Calculated properties

MS2 predicts that the point defect Oᵢ (q = 0) in MgSc₂GeO₆ (R3) (40-site supercell, all Δμ = 0 relative to the elemental phases) (remark: doubtful: it includes the strain energy of another functional's geometry) has a defect formation energy of 1.81 eV.
LDA gives the point defect Te_As (site 2 of 2) in Ga₇P₃As₄ (R3) (1 of 8 replaced) a calculated largest eigenvalue gap in the neighborhood of the Fermi level of 0.741 eV and a calculated ε(lowest unoccupied) − ε(highest occupied) of 0.000 eV.
r2SCAN+D3(BJ) gives a neutral vanadium-on-Mo antisite (next to 6 S) in Mo₃VS₆Se₂ (Cm) (24-site supercell, all Δμ = 0 relative to the elemental phases) a defect formation energy of -0.12 eV.
r2SCAN predicts that kyanite (Al₂SiO₅) has a formation energy per atom of -3.26 eV atom⁻¹. In the lab, Al2SiO5 (P-1) shows a formation enthalpy of -2594 kJ/mol (298 K, NIST-JANAF thermochemical tables).
PET-MAD-S 1.6 (machine-learned potential) predicts that Zn₄Cd₃InGa₄ (I4mm) has an atomic volume of 18.7 Å³/atom.
LDA gives IrPtCo₆Ni₂ (Pm) (remark: doubtful: it includes the strain energy of another functional's geometry) a formation energy per atom of 0.12 eV atom⁻¹.
v2-sregTM predicts that a (100) film of PtPdZn4 (about 8 Å thick (on the ordered crystal's own axes), with Cd for the outermost Zn) has a work function Φ of 3.73 eV.
PBEsol+U gives the point defect Ru_Ti in tetragonal lead titanate (1 of 8 replaced) a calculated ε(lowest unoccupied) − ε(highest occupied) of 0.197 eV.
r2SCANh gives the point defect Y_Sc (4-fold site) in Sc₃Al₃N₂O₆ (C2/m) (1 of 6 replaced) a calculated largest eigenvalue gap in the neighborhood of the Fermi level of 4.069 eV and a calculated ε(lowest unoccupied) − ε(highest occupied) of 4.069 eV.
HSE06 gives a (010)-oriented surface of Hf₂Co₄Ga₃ (C2/m) (8.6 Å slab) a calculated energy gap of 0.00 eV.
r2SCAN+D4 predicts that In₆N₃PAs₂ (P31m) has a formation energy per atom of -0.02 eV atom⁻¹.
HISS predicts that a (010)-oriented surface of Fe₂Pt₃Al (Cmmm) (11.7 Å slab) has a work function Φ of 4.69 eV.
r2SCAN+rVV10 gives the point defect Co_W in alpha-tungsten trioxide (P4/ncc) (1 of 8 replaced) a net spin magnetisation per cell of 3 Bohr magnetons and a largest single-site spin moment (m_max) of 0.970 Bohr magnetons.
PET-OMat-S (machine-learned potential) gives the point defect Zn_Ti (q = 0) in TiCoNiZn (F4̄3m) (32-site supercell, all Δμ = 0 relative to the elemental phases) a defect formation energy of 0.88 eV.
optB88-vdW gives Ca₂IrPd₃Ga₄ (P4̄m2) a density of states within about 0.4 eV of the Fermi energy of 0.429 states/eV per atom.
r2SCAN+D4 predicts that a (100)-oriented surface of CdZn₂SSe₂ (I4̄m2) (4.0 Å slab) has a surface formation energy of 0.43 J/m2.